First-principles data

Hg₄At₃Br₅ (Cm)
functional: r2SCAN+D3(BJ)
mass per unit volume: 6.956 g/cc
mean nearest-neighbour distance: 2.558 Å
unit-cell edge length a: 27.17 Å
lattice parameter b: 4.626 Å
lattice parameter c: 7.217 Å
lattice parameter β (conventional cell): 105.4 degrees

WO₃ (Pm3̄m), biaxial ε∥ = +1.2%, (111) plane
functional: mBJ
calculated energy gap: 1.8 eV
observed: unstrained WO3 (P21/c): band gap = 2.6 eV

Ga₂Sc₆N (Fm3̄m), biaxial ε∥ = -0.5%, (001) plane
functional: PET-OMat-S (machine-learned potential)
E_strain: 0.484 meV atom⁻¹
half-trace of the in-plane stress tensor (compression negative): -0.826 GPa

Si2GeO6 (Cc)
functional: DFT-LDA
remark: doubtful: it includes the strain energy of another functional's geometry
formation energy: -2.7 eV per atom

Zn₃Cd₂S₂Se₃ (R3m)
functional: Stillinger-Weber (force field)
Hill-averaged shear modulus GH: 34.27 GPa
Young's modulus (Voigt–Reuss–Hill average): 87.86 GPa
elastic stiffness coefficient c11: 116.2 GPa
elastic stiffness coefficient c12: 44.68 GPa
elastic stiffness coefficient c13: 40.81 GPa
elastic stiffness coefficient c33: 119.8 GPa

PbHg4S4Se (R3m), on the lattice of CdHg4S4Se
functional: TPSSh
calculated minimum direct band gap: 0.778 eV

Ta₂BaF₆ (P3̄1m)
functional: TM
cell volume per atom: 15 Å³ per atom

Cs₂SiS₃ (C2/m), -2.25% [010] uniaxial strain
functional: SCAN+rVV10
cell volume per atom: 32 Å³ per atom

AlGa₃Sb₂As₂ (Pm)
functional: DFT-LDA
remark: doubtful: it includes the strain energy of another functional's geometry
mixing enthalpy with respect to Pm Ga₃AlAs₄ and Pm Ga₃AlSb₄: 17.76 meV atom⁻¹

wurtzite ZnO, biaxial ε∥ = -1.2%, (101̄0) plane
functional: HSE
calculated minimum direct band gap: 2.516 eV
E_strain: 2.111 meV atom⁻¹
half-trace of the in-plane stress tensor (compression negative): -2.365 GPa
observed: unstrained ZnO (P63mc): band gap = 3.24 eV (powder, diffuse reflectance)

PbSnSTe (P2/m)
functional: GAM
Γ-point frequency of the computational cell's topmost phonon branch: 161.1 1/cm

CaCsP (P4/nmm), P = 2 GPa
functional: PBE0
calculated minimum direct band gap: 3.753 eV

BiCaBS₄ (C2/m)
functional: r²SCAN
Γ-point frequency of the computational cell's topmost phonon branch: 881.2 1/cm

BiSbV₂O₈ (P2)
functional: r²SCAN
remark: doubtful: two programs disagree under PBEsol
static εr: 25

scheelite ZrGeO₄, biaxial ε∥ = -0.8%, (100) plane
functional: r²SCAN
remark: without LO-TO splitting
maximum zone-center phonon frequency (no LO-TO splitting): 802 1/cm
observed: unstrained ZrGeO4 (I41/a): highest zone-centre phonon = 802 cm⁻¹ (powder, Raman spectroscopy)

VWTiC₃ (P3m1), biaxial ε∥ = -0.5%, (101̄0) plane
functional: OFR2
electronic density of states near the Fermi level (within about 0.2 eV): 0.479 states/eV per atom

Al₂Ga₅InO₁₂ (P1)
functional: MACE-MPA-0 (machine-learned potential)
bulk modulus B: 171 GPa

GaAl3AsSb3 (P3m1), -1.2% uniaxial strain along [0001]
functional: r²SCAN
frequency of the lowest Γ-point optical mode (negative values denote imaginary frequencies): 43.50 1/cm

MnSe (I4̄m2)
functional: DFT-LDA
Γ-point frequency of the computational cell's topmost phonon branch: 242.6 1/cm
largest atomic spin magnetic moment: 4.360 Bohr magnetons

Sc2Si3Ge (R-3m)
functional: GGA-PBEsol
remark: without LO-TO splitting
maximum zone-center phonon frequency (no LO-TO splitting): 422 1/cm

Al₃ZnMg₃Ge₂ (P6̄2m)
functional: optB88-vdW
remark: doubtful: it includes the strain energy of another functional's geometry
formation energy: -0.1 eV per atom

Cs₂AsBr₅ (I4mm)
functional: BLYP
Hill-averaged shear modulus GH: 3.01 GPa
Young's modulus (Voigt–Reuss–Hill average): 7.68 GPa
elastic stiffness coefficient c11: 10.02 GPa
elastic stiffness coefficient c12: 3.33 GPa
elastic stiffness coefficient c13: 3.80 GPa
elastic stiffness coefficient c33: 9.80 GPa

Hg3ZnTe4 (Amm2), at 2 GPa
functional: SOGGA11
frequency of the lowest Γ-point optical mode (negative values denote imaginary frequencies): 17.95 1/cm

Cd₄S₃Te (Cm)
functional: rVV10
remark: doubtful: it includes the strain energy of another functional's geometry
formation energy: -0.6 eV per atom

TiZr₂C₃ (Immm)
functional: r²SCAN
EPC constant λ: 0.250
electronic mean free path at T = 300 K: 15.41 nm

Hf2Ta3NbN6 (P-6m2)
functional: GGA-PBEsol
elastic stiffness coefficient c33: 649.4 GPa
elastic stiffness coefficient c44: 175.5 GPa
Voigt-Reuss-Hill Poisson ratio ν_VRH: 0.246
longitudinal sound velocity vl (polycrystalline): 6.541 km/s
vt (polycrystal): 3.794 km/s
Debye temperature from elastic constants: 568.4 K

GaAuZr (F4̄3m)
functional: r2SCAN-L
formation energy: -0.5 eV per atom

SnLa₂CaO₆ (R3)
functional: DFT-LDA
cell volume per atom: 14 Å³ per atom

Cs2NaLiTeSe (I212121)
functional: r²SCAN
effective mass of electrons: 0.27 m0

hexagonal Mn3Ge (P63/mmc), -2.25% uniaxial strain along [0001], other dimensions held
functional: LDA (VWN)
total magnetic moment per atom: 1.5 μ_B/atom
observed: unstrained Mn3Ge (D0_22, I4/mmm): saturation moment per atom = 0.23 μB (298 K, composition Mn3.4Ge)

MnNi (Pmmn)
functional: MEAM (force field)
cell volume per atom: 12 Å³ per atom
observed: MnNi (P4/mmm): volume = 11.89 Å³/atom (diffraction)

VRu₂Ta₂N₅ (P6̄m2)
functional: r²SCAN
formation energy: -0.4 eV per atom